First-principles data

According to DFT-PBEsol, In4PAs2Sb (I-4) has a B_0 of 54 GPa. According to DFT-HSE06, K2AlO2F (P-3m1) has a B_0 of 98 GPa. According to DFT-PBEsol, Rh3Sn (Pm-3m) has a B_0 of 232 GPa. At the PET-OMat-S (machine-learned potential) level, Sc2MoZn5 (No. 107) shows a B_0 of 92 GPa. At the PET-MAD-S 1.6 (machine-learned potential) level, Li2BaSbP (I4mm) shows a B_0 of 38 GPa. At the MACE-MPA-0+D3(BJ) (machine-learned potential) level, HfSn2S3Se3 (No. 146) shows a B_0 of 31 GPa. At the PET-MAD-S 1.6 (machine-learned potential) level, Al3AsSb2 (P3m1) shows a B_0 of 55 GPa. According to DFT-HSE06, Ca4Ni (No. 221) has a B_0 of 24 GPa. According to Stillinger-Weber (force field), Hg3Zn2Se5 (R3m) has a B_0 of 58 GPa. According to PET-OMat-S (machine-learned potential), Ag4CaBi2 (No. 166) has a B_0 of 51 GPa. According to PET-OMAD-S (machine-learned potential), SnZrICl5 (No. 1) has a B_0 of 12 GPa. According to PET-MAD-S 1.6 (machine-learned potential), ScAl5N6 (No. 115) has a B_0 of 185 GPa. At the HSE12s level, Sc2NiAg (P4/mmm) shows a B_0 of 94 GPa. According to HISS, SrYB2O6 (No. 148) has a B_0 of 92 GPa. According to DFT-PBEsol, VFePt2 (No. 123) (remark: doubtful) has a B_0 of 235 GPa. At the DFT-PBEsol level, HfTiMoPd (No. 216) shows a B_0 of 181 GPa. At the DFT-PBEsol level, rock-salt TiC (No. 225) shows a B_0 of 267 GPa. In experiments on TiC (Fm-3m), the bulk modulus is 240.1 GPa. According to PET-MAD-S 1.6 (machine-learned potential), Hg2Zn3Se4Te (R3m) has a B_0 of 51 GPa. According to DFT-PBEsol, In2Te (No. 164) has a B_0 of 32 GPa. At the Stillinger-Weber (force field) level, Zn3HgSSeTe2 (No. 8) shows a B_0 of 68 GPa. At the DFT-PBEsol level, Rb4SSe (No. 123) shows a B_0 of 17 GPa. According to DFT-PBEsol, TiVTaC3 (No. 44) has a B_0 of 308 GPa. At the PET-OMat-S (machine-learned potential) level, Ca2EuLa3Zn3In3 (No. 44) shows a B_0 of 39 GPa. According to SevenNet-0 (machine-learned potential), Y2RuTe (No. 166) has a B_0 of 56 GPa. At the DFT-HSE06 level, PtPd2Ga (P4/mmm) shows a B_0 of 193 GPa. At the DFT-r2SCAN level, In2SeS (No. 160) shows a B_0 of 47 GPa. According to PET-OMat-S (machine-learned potential), TaVB4 (No. 71) has a B_0 of 269 GPa. At the PET-MAD-S 1.6 (machine-learned potential) level, Ag3Al5 (No. 10) shows a B_0 of 96 GPa. At the MACE-MPA-0 (machine-learned potential) level, Cs3Nb2BiO9 (No. 164) shows a B_0 of 59 GPa. At the DFT-PBEsol level, IrPt (No. 129) shows a B_0 of 330 GPa. When Ir0.5Pt0.5 (fcc solid solution, Fm-3m) is measured, the bulk modulus is 321 GPa (300 K, synchrotron XRD in diamond anvil cell). At the DFT-PBEsol level, antifluorite Mg2Ge (No. 225) shows a B_0 of 53 GPa. Experiment gives it a bulk modulus of 54.6 GPa (single crystal, from measured single-crystal elastic constants). At the PET-MAD-S 1.6 (machine-learned potential) level, Ga2AlPSb2 (No. 119) shows a B_0 of 57 GPa.